We ran r2SCAN meta-GGA on the (10-11) surface plane of BNdPt2 (P6_222, #180) (outermost layer a half layer of Nd, subsurface NdPt) and found that its E_vac − EF is 2.82 eV.
We ran r2SCAN meta-GGA on the (10-11) surface plane of B2LaRh3 (P6/mmm, #191) (outermost layer a half layer of Rh, subsurface B) and found that its E_vac − EF is 3.32 eV.
We ran r2SCAN meta-GGA on the (10-10) surface of ThRhGa (P-62m) (ending in Th over Rh) and found that its E_vac − EF is 2.87 eV.
When the (10-11) surface plane of Ga3MnNi4 (R-3m, #166) (outermost layer a half layer of Ga, subsurface Ni, Ga, Ni and Mn) is calculated with r2SCAN meta-GGA, the E_vac − EF is 4.59 eV.
We ran r2SCAN meta-GGA on the (-121) surface of ScTi9N9 (P-1) (ending in ScTi9N9 over ScTi9N9) and found that its E_vac − EF is 2.69 eV.
When the (110) surface of CuPdOSe (P4/nmm) (ending in half a plane of CuOSe over Pd) is calculated with r2SCAN meta-GGA, the E_vac − EF is 5.23 eV.
When the (10-10) surface plane of AgLuPb (P-62m, #189) (outermost layer a half layer of Ag, subsurface Pb) is calculated with r2SCAN meta-GGA, the E_vac − EF is 4.18 eV.
We ran r2SCAN meta-GGA on the (0001) surface plane of BiInO2 (P6_3/mmc, #194) (outermost layer Bi, subsurface O) and found that its E_vac − EF is 3.45 eV.
When the (100) surface of L12 ScPt3 (Pm-3m) (ending in 2 Pt over ScPt) is calculated with r2SCAN meta-GGA, the E_vac − EF is 5.11 eV.
When the (111) surface plane of HfRu2Si (Fm-3m, #225) (outermost layer a half layer of Ru, subsurface Hf) is calculated with r2SCAN meta-GGA, the E_vac − EF is 3.75 eV.
We ran r²SCAN+rVV10 on the (100) surface plane of Ag2BaSSe3V (P1, #1) (outermost layer Se, subsurface Ag) and found that its E_vac − EF is 5.25 eV.
When the (101) surface of Fe3O4 (Imma) (ending in Fe over 4 O) is calculated with r2SCAN meta-GGA, the E_vac − EF is 5.09 eV. When Fe3O4 (magnetite, Fd-3m) is measured, the work function is 5.2 eV (approximate value).
When the (110) surface plane of C4MoTa4 (I4/m, #87) (outermost layer Mo, subsurface TaC) is calculated with r2SCAN meta-GGA, the E_vac − EF is 3.34 eV.
When the (101) surface plane of As2BaFe2 (I4/mmm, #139) (outermost layer a half layer of Ba, subsurface Fe) is calculated with r2SCAN meta-GGA, the E_vac − EF is 2.56 eV. Measurements on As2BaFe2 (122-type iron arsenide, I4/mmm) find a work function of 1.8 eV ((001) face, photoemission spectroscopy).
We ran r2SCAN meta-GGA on the (10-10) surface plane of CuSiSm (P6_3/mmc, #194) (outermost layer 2 Sm, subsurface CuSi) and found that its E_vac − EF is 2.69 eV.
When the (10-11) surface plane of AlSiSr (P-6m2, #187) (outermost layer Al, subsurface Sr) is calculated with r2SCAN meta-GGA, the E_vac − EF is 3.50 eV.